DFT results

Compound  Space group  Case  Functional  Remark  Result  experiment
ordered PdSe1.5S0.5  P21  +1% uniaxial deformation along [010], cell otherwise fixed  DFT (LDA)  doubtful  DOS within ~0.4 eV of EF 0.253 states/eV per atom  -
SnGeSi2O8  Pm  +0.8% uniaxial strain along [001]  MACE-MPA-0 (machine-learned potential)  -  cell volume per atom 9.6 Å3/atom  -
KLaSi4  Pmmm  -  DFT-PBE  -  theoretical band gap 0.00 eV  -
HfPtSe4  P21/m  -  rev-vdW-DF2  -  ρ 8.064 g/cm3; mean NN distance 2.577 Å; a-axis length 7.642 Å; b 3.735 Å; c lattice constant 9.953 Å; lattice parameter β (conventional cell) 91.49 °  -
tantalum(V) oxide (Ta2O5)  Cm  -  DFT-PBEsol  -  cell volume per atom 12.8 Å3/atom  Ta2O5 (Pmmm): volume = 12.73 Å³/atom (diffraction)
Ni2InBi  P4mm  at 12 GPa  DFT-r2SCAN  -  cell volume per atom 16.1 Å3/atom  -
AlGaN2  P3m1  -3% biaxial strain in the (11-20) plane, other dimensions held  HSE06@PBE  -  theoretical smallest valence-to-conduction band gap at the same k-point 4.704 eV  -
2H delafossite copper(I) aluminate  -  +1% isotropic strain within the (0001) plane  rigid-ion Morse (force field)  -  elastic strain energy 2.317 meV atom⁻¹; average in-plane stress (tensile positive) 3.702 GPa  -